Crystal  Symmetry  Case  Functional  Remark  Result  measured
LuInO3  Ibca  temperature: 300  r2SCAN meta-GGA  -  r2SCAN-BTE phonon thermal conductivity at 300 K, maximised over all directions 10.95 W m-1 K-1; isotopically pure average lattice thermal conductivity at 300 K (r2SCAN, BTE) 10.36 W m-1 K-1; four-phonon (4ph) share of scattering among the phonons responsible for heat transport at 300 K from the Peierls–Boltzmann equation in r2SCAN 3.0 %; Λ50 at 300 K (phonon BTE, r2SCAN) 113.5 nm; κ_lat along the a axis at 300 K from the phonon Boltzmann equation in r2SCAN 10.95 W m-1 K-1; r2SCAN lattice thermal conductivity κL in the b direction at 300 K from the phonon Boltzmann equation 10.39 W m-1 K-1  -
Na4ZnP2  R-3m  -  r²SCAN+rVV10  -  net magnetization 0.00 Bohr magnetons per atom  -
Mn2FeO5  P21/m  -  r²SCAN+U  -  crystallographic density Dx 4.62 g/cm3; formation energy ΔEcp relative to the most competing phases 51 meV/atom  -
3R-silver aluminium oxide  -  -  r2SCAN meta-GGA  -  κ_lat along the a axis at 300 K from the phonon Boltzmann equation in r2SCAN 45.93 W m-1 K-1; r2SCAN lattice thermal conductivity κL in the b direction at 300 K from the phonon Boltzmann equation 45.93 W m-1 K-1; phonon thermal conductivity along the c axis at 300 K from r2SCAN Boltzmann transport calculations 37.38 W m-1 K-1; Λ50 at 300 K (phonon BTE, r2SCAN) 47.7 nm; isotopically pure average lattice thermal conductivity at 300 K (r2SCAN, BTE) 43.55 W m-1 K-1; four-phonon (4ph) share of scattering among the phonons responsible for heat transport at 300 K from the Peierls–Boltzmann equation in r2SCAN 12.7 %  -
BaNi2Si2  I4/mmm  (001) slab, NM calculation  r2SCAN meta-GGA  -  electron work function 1.38 eV  -
scheelite calcium wolframate  -  -  r²SCANh  without LO-TO splitting  ω_max(Γ) 943 cm⁻¹  highest zone-centre phonon 912 cm⁻¹ (scheelite, quoted from earlier observation)
BaSi4O9  P-6c2  (10-12) surface  r2SCAN meta-GGA  -  surface formation energy 1.22 J m-2  -
V2O3  C2/c  -  r²SCAN+U  -  net magnetization 0.00 Bohr magnetons per atom  -
BaAg4Se3  Cmcm  -  strained cells' levels (r²SCAN, without spin-orbit coupling)  -  deformation potential constant for holes 2.7 eV  -
Cu2SiS3  Cmc21  temperature: 300, grain: 30  r²SCAN+rVV10  -  phonon thermal conductivity along the c axis at 300 K from r2SCAN Boltzmann transport calculations 6.93 W m-1 K-1  thermal conductivity 2.3 W/(m K) (high-temperature allotrope, polycrystal, 298 K)
K3TiSe3  C2/m  -  r²SCAN+rVV10  -  crystallographic density Dx 3.04 g/cm3; formation energy ΔEcp relative to the most competing phases 6 meV/atom; atomisation energy per atom 3.67 eV atom⁻¹  -
CuNiO2  C2/m  -  r²SCAN+U  -  frequency of the lowest Γ-point optical mode 147 cm⁻¹  -